DFT results

According to r2SCAN, monoclinic lead magnesium zinc sulfide Pb2MgZnS4 (Pm, #6) has an average volume per atom of 27.4 Å³/atom. According to PET-OMat-S (machine-learned potential), rhombohedral TiMoCSi (R3m, #160) (under 6 GPa) has an average volume per atom of 12.6 Å³/atom. According to PBEsol, monoclinic Mo3HfC2N2 (C2/m, #12) has a density of states within about 0.2 eV of the Fermi energy of 0.286 states/eV per atom. According to HSE06, Ga4Al3InAs6Bi2 (Cm) has an average Bi-site bond length (4 nearest neighbors) of 2.672 angstrom. At the PET-OMat-S (machine-learned potential) level, K4BeAsP (R3m) shows an average volume per atom of 33.9 Å³/atom. According to MACE-MPA-0 (machine-learned potential), tetragonal iron silicide Fe5Si7 (I4mm, #107) has a formation energy from the elements of -0.33 eV atom⁻¹. At the r2SCAN level, tetragonal lead ruthenium tantalum oxide Pb2RuTaO6 (P4/mmm, #123) (under 10 GPa) shows a density of states within about 0.2 eV of the Fermi energy of 0.206 states/eV per atom, an electron spin polarization in an energy window around EF of -90.93 % and a largest on-site spin moment of 0.774 Bohr magnetons. According to r2SCAN, orthorhombic InB4Sb5 (Imm2, #44) has a formation energy from the elements of 0.36 eV atom⁻¹. According to r2SCAN, trigonal SnSiO4 (P312, #149) (P312 ordering, 12% unlike pairs) has an average volume per atom of 19.4 Å³/atom. According to LDA, hexagonal intermetallic FeAg2Al3Ga3 (P-62m, #189) has a density of states within about 0.2 eV of the Fermi energy of 0.597 states/eV per atom. At the r2SCAN level, orthorhombic intermetallic SrMg2Pd (Cmcm, #63) shows a formation energy from the elements of -0.45 eV atom⁻¹. According to LDA, monoclinic intermetallic Ir6CoNi (C2/m, #12) (ferromagnetic alignment) has a density of states within about 0.4 eV of the Fermi energy of 1.189 states/eV per atom and a largest on-site spin moment of 0.002 Bohr magnetons. At the TPSSh level, rhombohedral Cd3MgS2Se2 (R3m, #160) ((0001) biaxial strain, ε = +3%) shows a computed min. direct gap of 1.126 eV. Experimentally, CdSe (P63mc) has a formation enthalpy of -140 kJ/mol (298 K, thermochemical tables). At the r2SCAN+D3(BJ) level, CdSe (Fm-3m) shows a formation energy from the elements of -0.66 eV atom⁻¹. At the TM level, rhombohedral intermetallic Sc4RuCo2Zn (R-3m, #166) (remark: doubtful: it includes the strain energy of another functional's geometry) shows a formation energy from the elements of -0.35 eV atom⁻¹. According to LDA, cubic intermetallic PdAu4Ag (F-43m, #216) has a density of states within about 0.2 eV of the Fermi energy of 0.310 states/eV per atom. At the MS-B86bl level, monoclinic Ga4N2PAs (Cm, #8) shows a density of states within about 0.2 eV of the Fermi energy of 0.097 states/eV per atom. According to r2SCAN, cubic intermetallic Ta7Ir (Pm-3, #200) has an average volume per atom of 17.7 Å³/atom. According to mBEEF, tetragonal Al4CN2O (I-42m, #121) has an average volume per atom of 10.7 Å³/atom. According to PET-MAD-S 1.6+D3(BJ) (machine-learned potential), monoclinic SbO2IF8 (P2_1/c, #14) (under 6 GPa) has a lowest optical-branch frequency at the BZ center (negative for an imaginary mode) of 61.77 cm^-1. At the HSE06 level, rhombohedral lithium tantalum oxide Li7TaO6 (R3, #146) (remark: doubtful) shows an electron effective mass m* of 2.41 m0. According to LDA, tetragonal intermetallic MoRhNi2 (P4/mmm, #123) (remark: doubtful: it includes the strain energy of another functional's geometry) has a formation energy from the elements of -0.05 eV atom⁻¹. In experiments on Y2Si2O7 (P21/m), a = 5.036, b = 8.065, c = 7.327 Å (single crystal, single-crystal X-ray diffraction, on the paper's own axes). In experiments on unstrained Y2Si2O7 (β, C2/m), the density is 4.02 g/cm³ (theoretical (X-ray) density). At the r2SCAN level, y-yttrium pyrosilicate ((001) biaxial strain, ε = +2%) shows a cell length a of 5.143 angstrom, a b-axis length of 8.235 angstrom, a length of lattice vector c of 7.240 angstrom, a mass per unit volume of 3.957 g/cm3, an average nearest-neighbour interatomic distance of 1.729 angstrom and a distance from oxygen to the closest atom in its first coordination shell of 1.613 angstrom. At the PET-OMat-S (machine-learned potential) level, rhombohedral intermetallic Pt2NiAl3 (R3m, #160) (remark: without LO-TO splitting) shows an ω_max(Γ) of 312 cm^-1.